According to PBEsol, MgZn<sub>3</sub>Y<sub>2</sub>Si<sub>4</sub> (Fmmm) has a density of states within about 0.4 eV of the Fermi level of 0.321 states/eV per atom, a shear modulus (Hill average) of 41.36 GPa, a Young's modulus (Hill average) of 107.5 GPa, a highest zone-centre vibration of the computed cell of 467.2 cm⁻¹, a Poisson's ratio (Hill average) of 0.299 and a longitudinal speed of sound in a polycrystal of 5.472 km/s.

According to HSEsol, MnCoPtAu (Pmmm) (remark: not the ground state) has a density of states within about 0.4 eV of the Fermi level of 0.238 states/eV per atom and a largest spin moment on one atom of 4.449 μB.

According to LDA, La<sub>3</sub>As<sub>2</sub>Se (C2/m) has a density of states within about 0.4 eV of the Fermi level of 0.320 states/eV per atom.

According to MS2, Ti3AuN2 (P63/mmc) has a density of states within about 0.4 eV of the Fermi level of 0.547 states/eV per atom.

At the HSE03 level, TiAgGa (Amm2) (using the ScAgGa cell parameters) shows a density of states within about 0.4 eV of the Fermi level of 0.675 states/eV per atom.

At the PBEsol level, BaSr2NbSn2O9 (P3m1) (remark: doubtful: a missing or small moment may come from starting with too little spin, or none) shows a density of states within about 0.4 eV of the Fermi level of 0.230 states/eV per atom.

At the PBEsol+SOC level, V3PtS3Se5 (P3m1) shows a density of states within about 0.4 eV of the Fermi level of 0.609 states/eV per atom, a largest spin moment on one atom of 1.074 μB and a largest orbital moment on one atom, in size of 0.013 μB.

According to HISS, CeCuAl<sub>3</sub> (Fmm2) has a density of states within about 0.4 eV of the Fermi level of 0.224 states/eV per atom, a spin polarisation near the Fermi level of -1.45 % and a largest spin moment on one atom of 0.997 μB. In the lab, CeCuAl3 (I4mm) shows an ordered moment of 0.28 μB (for Ce, the largest in an amplitude-modulated structure, below 2.7 K, by neutron diffraction, on a single crystal).